Calculations on ordered ZnS0.5Te0.5 in R3m with PBEsol yield a C33 of 115.5 GPa, a C44 of 23.20 GPa, a Hill-averaged Poisson ratio of 0.303, a longitudinal sound velocity vl (polycrystalline) of 4.324 km/s, a polycrystalline shear wave velocity of 2.300 km/s and a Debye temperature (elastic) of 267.3 K.
With r2SCAN, we obtain for AlB2-type niobium diboride a density of states N(E) averaged over approximately EF ± 0.2 eV of 0.337 states/eV per atom, a mean Fermi speed of 8.421 10⁵ m/s, a Drude plasma energy ħω_p averaged over directions of 8.655 eV, an in-plane Drude plasma frequency of 8.525 eV, an intraband plasma frequency ωp (E ∥ c) of 8.908 eV and a direction-averaged resistivity scaling figure of merit (ρ0λ) of 6.028 10⁻¹⁶ Ω m².
Calculations on fluorite cadmium difluoride (at p = 2.5 GPa) with LDA yield a volume of 12.2 Å3/atom. When CdF2 (Fm-3m) at ambient pressure is measured, the volume is 13.03 Å³/atom (diffraction).
Calculations on Si2N2O in Cmc21 (at 8 GPa) with r2SCAN yield a directionally averaged hole effective mass (harmonic mean) of 1.559 m_0.
Calculations on ordered Mg0.5Zn0.5O in P-6m2 (under uniaxial strain of +1% in the [1-100] direction) with PBEsol yield a shear modulus (VRH average) of 51.90 GPa, a polycrystalline Young's modulus (Hill) of 138.8 GPa, a strain energy of 0.267 meV atom⁻¹, a longitudinal stress in uniaxial tension (+) or compression (−) of 0.976 GPa and a Hill-averaged Poisson ratio of 0.338.
With AM05, we obtain for GaBNP in P3m1 (+3.6% (0001) biaxial strain) a volume of 12.5 Å3/atom.
With PBE, we obtain for HfSiC2 in P3m1 a directionally averaged hole effective mass (harmonic mean) of 1.017 m_0, a shear modulus (VRH average) of 64.74 GPa, a polycrystalline Young's modulus (Hill) of 171.5 GPa, a C11 of 280.5 GPa and a C12 of 92.92 GPa.
With PBEsol, we obtain for cubic ruthenium diselenide a shear modulus (VRH average) of 102.8 GPa, a polycrystalline Young's modulus (Hill) of 254.3 GPa, a C11 of 347.0 GPa, a C12 of 68.28 GPa and a C44 of 83.68 GPa.
Calculations on TaW2MoC4 in Pmm2 with PBE yield a density of states N(E) averaged over approximately EF ± 0.2 eV of 0.368 states/eV per atom.
Calculations on HfZrCAs in P4/mmm with PBEsol yield a C13 of 50.34 GPa, a C33 of 413.5 GPa, a C44 of 73.53 GPa, a Drude plasma energy ħω_p averaged over directions of 5.537 eV, an in-plane Drude plasma frequency of 5.503 eV and an intraband plasma frequency ωp (E ∥ c) of 5.604 eV.
With PBEsol, we obtain for ordered Sc0.5In0.5N in R3m a low-frequency dielectric constant of 12.6.
Calculations on Li2CN2 (dilithium cyanamide) in I4/mmm (at p = 6 GPa) with PBEsol yield an a-axis lattice constant of 3.473 angstrom, a length of lattice vector c of 8.687 angstrom, a D_calc of 1.708 g/cm^3, a mean nearest-neighbour (NN) spacing of 1.527 angstrom, a shortest N nearest-neighbour distance of 1.228 angstrom and a longest N–neighbour distance in the first coordination sphere of 1.228 angstrom. Experimentally, Li2CN2 (tetragonal, I4/mmm) at ambient pressure has a = 3.69, c = 8.67 Å and a density of 1.51 g/cm³.
Calculations on LaNi in Cmcm with PET-MAD-S 1.6 (machine-learned potential) yield a volume of 22.2 Å3/atom.
Calculations on half-Heusler ScNiSb with PET-OMat-S (machine-learned potential) yield an E_f of -0.88 eV per atom.
Calculations on zinc-blende beryllium selenide (under uniaxial strain of +1.2% in the [110] direction) with GW (G0W0@PBE) yield a computed band gap Eg of 3.65 eV. When unstrained BeSe (F-43m) is measured, the band gap is 4.0 eV.
Calculations on ordered Sc0.5Al0.5N in P-4m2 with GLLB-SC yield a computed Eg^dir of 5.222 eV.
Calculations on zinc-blende CdS in F-43m with PBEsol yield a K0 of 62 GPa. Measurements on CdS (P63mc) find a bulk modulus of 59 GPa.
With HSE06@PBE, we obtain for CuPt-type In0.5Ga0.5P a computed Eg^dir of 1.453 eV. In experiments on it, the band gap is 1.8 eV (spontaneously ordered sample, approximate value).
Calculations on Ti2HfC2N in I4mm with PBEsol yield a wavenumber of the lowest-lying optical phonon at the Brillouin zone centre (negative if imaginary) of 181.9 cm-1, a basal-plane resistivity due to electron-phonon scattering at 300 K of 21.49 μΩ·cm, a c-axis electron-phonon resistivity at 300 K of 16.19 μΩ·cm, a λ of 0.454 and a mean free path le of conduction electrons at 300 K of 7.218 nm.
Calculations on LiF (lithium fluoride) with PBEsol yield an orientation-averaged phonon thermal conductivity at 300 K of 14.33 W m⁻¹ K⁻¹ and an average lattice thermal conductivity of the isotopically pure crystal at 300 K of 14.42 W m⁻¹ K⁻¹. Experiment gives LiF (Fm-3m) a thermal conductivity of 11.3 W/(m K) (cubic).
Calculations on In2AlPAs2 in I-4m2 with PBE yield a CBM effective mass of 0.03 m_0.
Calculations on 2H-stannic sulfide (-3% (0001) biaxial strain) with PBE+D3(BJ) yield a directionally averaged hole effective mass (harmonic mean) of 0.527 m_0, a shear modulus (VRH average) of 23.93 GPa, a polycrystalline Young's modulus (Hill) of 60.41 GPa, a C11 of 153.2 GPa and a C12 of 43.52 GPa.
Calculations on Ti2NbAl5 in P4/mmm with PET-OMAD-S (machine-learned potential) yield a K0 of 107 GPa.
Calculations on In4P3Bi in P-43m with PBEsol (remark: without LO-TO splitting) yield a maximum zone-center phonon frequency (no LO-TO splitting) of 287 cm-1.